| compound | symmetry | experiment | theory | volume in a learned potential, at its own relaxed structure [Å³ per atom] | formation energy in a learned potential, at its own relaxed structures [eV per atom] | energy above rivals in a learned potential, at its own relaxed structures [meV per atom] |
|---|---|---|---|---|---|---|
| La3SbO6 | Cm | - | the learned potential PET-MAD, at its own relaxed structure and not DFT's | 16.05 | -3.057 | 131 |
| BrO₃Sb₂Tl | R3m, #160 | - | the learned potential PET-MAD, at its own relaxed structure and not DFT's | 24.63 | -1.232 | 40 |
| KO₆SiV₂ | Cc, #9 | - | the learned potential PET-OMATPES, at its own relaxed structure and not DFT's | 12.28 | -2.668 | 19 |
| Mn2AlOsO6 | R3 | - | the learned potential PET-OMATPES, at its own relaxed structure and not DFT's | 10.53 | -2.010 | 97 |
| LaTa2C3 | P-3m1 | - | the learned potential PET-MAD, at its own relaxed structure and not DFT's | 13.24 | -0.430 | 133 |
| Be₃Ni₂SiTi₃ | P6̄2m, #189 | - | the learned potential PET-OMATPES, at its own relaxed structure and not DFT's | 12.19 | -0.337 | 208 |
| ScZr3As4 | P4/mmm | - | the learned potential PET-MAD, at its own relaxed structure and not DFT's | 20.47 | -1.367 | 34 |
| La₅N₉Os₂ | I4/mmm, #139 | - | the learned potential PET-MAD, at its own relaxed structure and not DFT's | 14.32 | -0.945 | 57 |
| Cu₃O₄Tl₂ | I4/mmm, #139 | - | the learned potential PET-MAD, at its own relaxed structure and not DFT's | 16.94 | -0.652 | 52 |
| Lu2InF7 | Cmm2 | - | the learned potential PET-MAD, at its own relaxed structure and not DFT's | 16.55 | -3.871 | 33 |
| MnAlSi | P4/nmm | - | the learned potential PET-OMATPES, at its own relaxed structure and not DFT's | 13.90 | -0.315 | 16 |
| Cr2Mn2Ge2N | I4/mmm | - | the learned potential PET-OMATPES, at its own relaxed structure and not DFT's | 13.88 | -0.324 | 78 |
| BaCrF₄ | R3, #146 | - | the learned potential PET-OMATPES, at its own relaxed structure and not DFT's | 17.41 | -3.467 | 63 |
| YAlO₃ (yttrium orthoaluminate) | R3̄, #148 | YAlO3 (P63/mmc): volume 12.34 Å³/atom (diffraction); YAlO3 (perovskite, Pnma): formation enthalpy -1813.4 kJ/mol (298 K) | the learned potential PET-MAD, at its own relaxed structure and not DFT's | 11.31 | -3.458 | 194 |
| CeNi2Zn4 | I4/mmm | - | the learned potential PET-OMATPES, at its own relaxed structure and not DFT's | 15.01 | -0.241 | 95 |
| BCrN₃ | P6₃mc, #186 | - | the learned potential PET-OMATPES, at its own relaxed structure and not DFT's | 7.04 | -0.623 | 268 |
| CaH₁₂O₇ | P1, #1 | - | the learned potential PET-MAD, at its own relaxed structure and not DFT's | 8.65 | -1.264 | 26 |
| NbTi₃ | Cmcm, #63 | - | the learned potential PET-MAD, at its own relaxed structure and not DFT's | 17.54 | 0.059 | 59 |
| Y3NCl6 | P-1 | - | the learned potential PET-MAD, at its own relaxed structure and not DFT's | 24.37 | -2.513 | 23 |
| Ca₃Co₆La₈Ni₂ | R3̄m, #166 | - | the learned potential PET-OMATPES, at its own relaxed structure and not DFT's | 30.72 | -0.031 | 67 |
| Gd₉N₇O₃ | R3m, #160 | - | the learned potential PET-OMATPES, at its own relaxed structure and not DFT's | 15.24 | -2.273 | 38 |
| CrF₆KPd | F4̄3m, #216 | - | the learned potential PET-OMATPES, at its own relaxed structure and not DFT's | 14.95 | -2.553 | 34 |
| Cu₂Li₅O₆ | Immm, #71 | - | the learned potential PET-MAD, at its own relaxed structure and not DFT's | 10.48 | -1.397 | 118 |
| BMnO₃ | C2/c, #15 | - | the learned potential PET-OMATPES, at its own relaxed structure and not DFT's | 8.99 | -2.324 | -4 |
| AlBO₄Zn | I4̄, #82 | - | the learned potential PET-MAD, at its own relaxed structure and not DFT's | 10.10 | -2.591 | 47 |
| CuF₅K₃ | C2/c, #15 | - | the learned potential PET-MAD, at its own relaxed structure and not DFT's | 16.95 | -2.542 | 79 |
| Li2BeTiO4 | I-42m | - | the learned potential PET-MAD, at its own relaxed structure and not DFT's | 9.56 | -2.802 | 113 |
| Cs₂F₁₄Pb₃ | P1̄, #2 | - | the learned potential PET-MAD, at its own relaxed structure and not DFT's | 19.12 | -2.352 | -5 |
| BrClV | Pbcm, #57 | - | the learned potential PET-OMATPES, at its own relaxed structure and not DFT's | 26.91 | -1.323 | 169 |
| HfFeAs | P-62m | - | the learned potential PET-OMATPES, at its own relaxed structure and not DFT's | 15.36 | -0.656 | 112 |
| Sr2GaOsO6 | R-3m | - | the learned potential PET-MAD, at its own relaxed structure and not DFT's | 11.98 | -2.257 | 12 |
| MoSTe | P3m1, #156 | - | the learned potential PET-MAD, at its own relaxed structure and not DFT's | 23.67 | -0.534 | 112 |